Formula & Symmetry & System & Functional & Result & observed \\
\hline
ruthenium monoboride (10-10) & P63/mmc & - & r²SCAN & E_vac − E_F 5.12 eV & - \\
ZnMn2N2 & I4/mmm & - & r²SCAN & cell volume per atom 10.8 Å^3/atom & - \\
Rb2Hg7 & P-3m1 & - & r²SCAN & crystal density 9.26 g/cm³; formation energy with respect to competing phases -5 meV/atom; atomisation energy per atom 0.77 eV atom⁻¹; total density of states (TDOS) at E_F 0.31 per eV per atom & - \\
tricobalt tetraoxide & I-4 & - & r²SCAN+U & cell volume per atom 13.2 Å^3/atom & Co3O4 (Fd-3m): volume 9.43 Å³/atom (296 K, diffraction) \\
La2GeI2 & P63/mmc & - & r²SCAN+rVV10 & crystal density 5.32 g/cm³; formation energy with respect to competing phases 133 meV/atom; atomisation energy per atom 4.44 eV atom⁻¹ & - \\
CeMg2C2 & P-3m1 & - & HSE & calculated energy gap 1.71 eV & - \\
KYMn2O6 & Pmc21 & - & r²SCAN & formation energy per atom -2.46 eV atom⁻¹ & - \\
C15 CaNi2 & - & - & GGA-PBEsol & magnetic moment 0.00 μB/atom & - \\
NaNbSe2 & R3m & - & HSE & calculated smallest direct gap 1.52 eV & - \\
SrCoF4 & C2/c & double counting: following, kelvin: 600 & PBEsol+DMFT at 600 K & DMFT average long-lived local moment per Co atom 2.9 μB & - \\
Ho5O5Br3Cl2 & C2/m & - & r²SCAN+rVV10 & shear modulus of elasticity 22 GPa; Young modulus 56 GPa & - \\
CsTiNbO5 & Pnma & - & r²SCAN+rVV10 & magnetic moment 0.00 μB/atom & - \\
NiRuSe4 & P21/c & - & r²SCAN & formation energy per atom -0.41 eV atom⁻¹ & - \\
Mg2TeSe & R32 & - & HSE06+D3 & cell volume per atom 35.5 Å^3/atom & - \\
Sr3Ga2P4 & Pnnm & - & HSE & calculated energy gap 1.19 eV & - \\
ScCrF5 & C2/c & - & r²SCAN+rVV10 & formation energy per atom -3.58 eV atom⁻¹ & - \\
rock-salt magnesium selenide & - & - & the RPA on the volume (on PBEsol's orbitals) & RPA equilibrium volume 20.27 Å^3/atom & - \\
Li2NiGeO4 & Pmn21 & - & r²SCAN+U & crystal density 4.08 g/cm³; formation energy with respect to competing phases 39 meV/atom & - \\
lanthanum(III) phosphate & P6222 & temperature: 1200 & PET-MAD & mean CLTE, 300 K to 1200 K (MD, universal potential) 5.6 ppm/°C; α_max − α_min among the a, b and c axes (300 K to 1200 K, uMLIP-MD) 12.0 ppm/°C & - \\
SrAuIn & Pnma & - & GGA-PBE & crystal density 8.17 g/cm³; formation energy with respect to competing phases -36 meV/atom; atomisation energy per atom 2.99 eV atom⁻¹; total density of states (TDOS) at E_F 0.48 per eV per atom & - \\
LuAgF4 & P4/nbm & - & r²SCAN & cell volume per atom 13.9 Å^3/atom & - \\
iron monoboride & I41/amd & - & DFT-LDA & crystal density 7.32 g/cm³; total density of states (TDOS) at E_F 0.86 per eV per atom & FeB (Pnma): density 6.75 g/cm³ \\
LuPt2Sn2 & P63/mmc & - & r²SCAN & crystal density 12.08 g/cm³; formation energy with respect to competing phases 22 meV/atom; atomisation energy per atom 5.34 eV atom⁻¹; total density of states (TDOS) at E_F 0.48 per eV per atom & - \\
ZrNiBeZn & F-43m & - & r²SCAN+rVV10 & crystal density 7.01 g/cm³; formation energy with respect to competing phases 139 meV/atom; atomisation energy per atom 4.40 eV atom⁻¹; total density of states (TDOS) at E_F 0.21 per eV per atom & - \\